Calculated properties

## calcite-type MgCO<sub>3</sub>, (0001)-plane biaxial strain: +1%
optB88-vdW results
V/N: 9.6 Å^3/atom
measured: unstrained MgCO3 (R-3c): volume 9.29 Å³/atom (diffraction)

## SnGeSi<sub>4</sub>N<sub>8</sub> (Pm)
PBE+D3 results
electron band mass: 0.47 mₑ

## CoPt<sub>4</sub>Pd<sub>3</sub>Si<sub>8</sub> (Pm), uniaxial strain ∥ [100]: +2.4%
r2SCAN results
calculated E<sub>g</sub>: 0.00 eV

## Sn<sub>2</sub>S<sub>3</sub>Se (P3m1), at 4 gigapascals
PBE+D3(BJ) results
ΔV/V: -8.891 %

## CuNiO<sub>2</sub> (Pmmm)
PBE results
crystal density: 6.824 g cm⁻³
mean nearest-neighbor separation: 2.108 Å
a-axis lattice constant: 2.978 Å
b: 2.985 Å
unit-cell parameter c: 4.223 Å
avg. NN distance at the Cu site (6 neighbors): 2.109 Å

## GeSiO<sub>4</sub> (Cc)
LDA results
calculated E<sub>g</sub>: 3.91 eV

## EuSnGe2P3 (Pmc21)
PBE+U results
a-axis lattice constant: 3.789 Å
b: 8.588 Å
unit-cell parameter c: 10.25 Å

## MoTe2, sheet, -0.5% biaxial strain in its plane
MS2 results
hole effective mass (harmonic mean over directions): 0.702 mₑ
elastic strain energy: 0.641 meV/atom
average in-plane stress σ<sub>2D</sub> (+ tensile, − compressive): -0.575 N/m

## MgZn<sub>4</sub>O<sub>5</sub> (C2/m), (001)-plane biaxial strain: -0.5%
r2SCAN results
lowest optical phonon frequency at Γ (imaginary shown as negative): 128.8 cm⁻¹
mean clamped-ion dielectric constant: 4.331
zero-frequency electronic refractive index (directional average): 2.081

## Mg<sub>2</sub>Sn<sub>3</sub>O<sub>5</sub> (R3m)
r2SCAN results
remark: doubtful: it includes the strain energy of another functional's geometry
enthalpy of formation: -1.69 eV/atom

## Mo<sub>2</sub>Co (Fm-3m)
PBE results
remark: not the ground state
a-axis lattice constant: 5.735 Å
crystal density: 8.832 g cm⁻³
mean nearest-neighbor separation: 2.483 Å

## IrAg<sub>3</sub>N (Pm-3m)
r2SCAN results
remark: doubtful
largest on-site spin moment: 0.618 Bohr magnetons

## ZrHfSiO<sub>6</sub> (P2), at 0.5 gigapascals
PBEsol results
remark: doubtful
hole effective mass (harmonic mean over directions): 2.361 mₑ

## cinnabar (HgS) (P3<sub>2</sub>21), (0001)-plane biaxial strain: -2%
PET-OMat-S+D3(BJ) (machine-learned potential) results
V/N: 23.1 Å^3/atom
measured: unstrained HgS (P3221): volume 23.55 Å³/atom (diffraction)

## TlGaSSe, sheet
PET-OMAD-S (machine-learned potential) results
mean in-plane stiffness (2D Young's modulus): 53.10 N/m

## hexagonal Rb<sub>3</sub>Sb, uniaxial strain ∥ [1-100]: -4.5%
PBEsol results
lowest optical phonon frequency at Γ (imaginary shown as negative): 28.89 cm⁻¹

## NbMnCoAl (F-43m), -0.5% biaxial strain in the (001) plane
LDA results
elastic strain energy: 0.853 meV/atom
average in-plane normal stress (+ tensile, − compressive): -2.207 GPa

## SnGeSb<sub>2</sub>Te<sub>5</sub> (R3m)
rev-vdW-DF2 results
enthalpy of formation: -0.14 eV/atom

## Hg3S2Se (I-4m2)
LDA results
lowest optical phonon frequency at Γ (imaginary shown as negative): 21.07 cm⁻¹

## FeCo<sub>2</sub>Sn<sub>3</sub> (Cmmm), uniaxial strain ∥ [100]: +0.5%
PBEsol results
V/N: 16.6 Å^3/atom

## CsLiSnN<sub>2</sub> (P-4m2), (001)-plane biaxial strain: +1%, cell clamped out of plane
PET-OMat-S (machine-learned potential) results
elastic strain energy: 1.625 meV/atom
average in-plane normal stress (+ tensile, − compressive): 1.280 GPa

## SrMg<sub>2</sub>N<sub>2</sub> (P-3m1), (0001)-plane biaxial strain: -2.4%
MACE-MPA-0+D3(BJ) (machine-learned potential) results
elastic strain energy: 11.93 meV/atom
average in-plane normal stress (+ tensile, − compressive): -5.894 GPa

## FeCo<sub>7</sub> (P4/mmm)
PBEsol results
electron spin polarization in an energy window around E<sub>F</sub>: -64.67 %
largest on-site spin moment: 2.535 Bohr magnetons

## Zn<sub>2</sub>HfSnO<sub>6</sub> (R3)
r2SCAN results
remark: doubtful: it includes the strain energy of another functional's geometry
enthalpy of formation: -2.30 eV/atom